When a film, in (001) orientation, of lanthanum monoselenide (about 9 Å thick, with Lu for the outermost La) is calculated with GGA-PBE, the vacuum work function is 3.11 eV.
We ran r²SCAN on Pt2Sn3 (0001) (P63/mmc, #194) (13.0 Å film) and found that its vacuum work function is 3.96 eV.
When SrPtAs (11-20) (P63/mmc, #194) (4.3 Å film) is calculated with r²SCAN, the vacuum work function is 3.59 eV.
We ran optB88-vdW on HfZr2Ti3N6 (100) (C2/m, #12) (14.0 Å film) and found that its vacuum work function is 2.77 eV.
When a two-dimensional (2D) nanosheet of tantalum disulphide is calculated with r²SCAN, the vacuum work function is 6.06 eV.
When the (110) surface of SnGeTe2 (P4/mmm) (9.2 Å film) is calculated with GGA-PBEsol (remark: doubtful), the vacuum work function is 4.03 eV.
When the (10-10) surface of PdTe2 (P-3m1) (7.1 Å film) is calculated with GGA-PBE, the vacuum work function is 4.80 eV.
When In2BP2As (100) (I-4m2, #119) (7.6 Å film) is calculated with r²SCAN, the vacuum work function is 4.65 eV.
We ran GGA-PBEsol on HfZrN2 (11-20) (P-6m2, #187) (4.8 Å film) and found that its vacuum work function is 3.67 eV.
We ran GGA-PBEsol on the (110) surface of CaHfIrZn (F-43m) (9.4 Å film) and found that its vacuum work function is 3.19 eV.
In experiments on NiAl (Pm-3m), the work function is 4.8 eV (single crystal, (110) face). We ran r²SCAN on nickel monoaluminide (10-10) (R-3m, #166) (6.3 Å film) and found that its vacuum work function is 4.39 eV.
We ran r²SCAN on GaAl (100) (C2/m, #12) (14.2 Å film) and found that its vacuum work function is 4.16 eV.
When a (001) film of CoAl6 (about 13 Å thick, with Ti for the outermost Al) is calculated with GGA-PBE, the vacuum work function is 3.30 eV.
When CoPd2Ni2 (110) (I4mm, #107) (5.6 Å film) is calculated with GGA-PBEsol, the vacuum work function is 4.96 eV.
Measurements on ZrC (Fm-3m) find a work function of 3.8 eV. When rock-salt zirconium(IV) carbide (110) (11.6 Å film) is calculated with PW91, the vacuum work function is 3.46 eV.
We ran r²SCAN on TiMoGe2Si2 (110) (F222, #22) (8.4 Å film) and found that its vacuum work function is 4.30 eV.
When the (010) surface of TiIrO4 (Cmmm) (13.1 Å film) is calculated with GGA-PBE, the vacuum work function is 5.92 eV.
When Fe2PtNi (110) (Pmmm, #47) (8.5 Å film) is calculated with GGA-PBEsol, the vacuum work function is 5.13 eV.
As measured, NiSi (Pnma) has a work function of 4.84 eV (approximate value). We ran LDA on the (001) surface of B20 NiSi (P213) (4.5 Å film) and found that its vacuum work function is 4.83 eV.
We ran GGA-PBE on PtCuO2 (110) (Pmna, #53) (6.6 Å film) and found that its vacuum work function is 5.08 eV.
We ran GGA-PBEsol on the Br_S defect (6-fold site) in a sheet of GeBi2S2Te2 (1 in 8) (remark: doubtful) and found that its vacuum work function is 4.82 eV.
When InAuSb2 (11-20) (R3m, #160) (4.5 Å film) is calculated with GGA-PBE, the vacuum work function is 4.56 eV.
In the lab, PdSe2 (puckered pentagonal layered, Pbca) shows a work function of 4.88 eV (film, 20 layers, Kelvin probe force microscopy). When pyrite-type palladium diselenide (110) (6.7 Å film) is calculated with GGA-PBEsol, the vacuum work function is 5.00 eV.
When RhCo (11-20) (P-6m2, #187) (6.5 Å film) is calculated with GGA-PBEsol, the vacuum work function is 4.55 eV.
When a sheet of VSnSe4 (P2/m) (2 layers) is calculated with PBE+D3(BJ), the vacuum work function is 5.42 eV.
When the Br_Se defect in a sheet of stannic selenide (12.5% Br) is calculated with GGA-PBEsol (remark: doubtful), the vacuum work function is 5.25 eV.
We ran r²SCAN on tungsten diphosphide (100) (C2/m, #12) (14.9 Å film) and found that its vacuum work function is 4.72 eV.
We ran GGA-PBEsol on the (001) surface of AuBe (P213) (9.3 Å film) and found that its vacuum work function is 4.83 eV.
We ran PBE+D3 on a two-dimensional (2D) nanosheet of alpha-gold monoselenide (C2/m, #12) (1 layer) and found that its vacuum work function is 5.01 eV.
We ran PBE+D3(BJ) on a two-dimensional (2D) nanosheet of TaZrS4 (P2/m, #10) (1 layer) and found that its vacuum work function is 5.21 eV.
We ran GGA-PBE on the (100) surface of Ti2GeSi3 (C2) (4.2 Å film) and found that its vacuum work function is 4.09 eV.
We ran r²SCAN on the (110) surface of TiTaRu2 (P4/mmm) (4.3 Å film) and found that its vacuum work function is 4.35 eV.